Computed values

Q: What does r²SCAN, from the Fermi surface give for HfTi$_{2}$C in Cmmm?
A: The mean plasma energy ħω_p is 3.81 eV.

Task: estimate the r²SCANh result for SrTa$_{6}$O$_{16}$ in Cm.
Answer: theoretical band gap 3.79 eV

Task: estimate the HSE06 result for hexagonal LiIO$_{3}$.
Answer: theoretical band gap 5.25 eV
Experiment gives it a band gap of 4.0 eV (room-temperature experimental gap).

Q: What does r²SCAN+rVV10 give for Ac$_{3}$Bi$_{2}$Te in Immm?
A: The mass density is 8.61 g/cm^3, the ΔE vs. competing phases is -3 meV atom⁻¹, the energy of cohesion is 4.65 eV per atom and the total density of states (TDOS) at E$_{F}$ is 0.33 per eV per atom.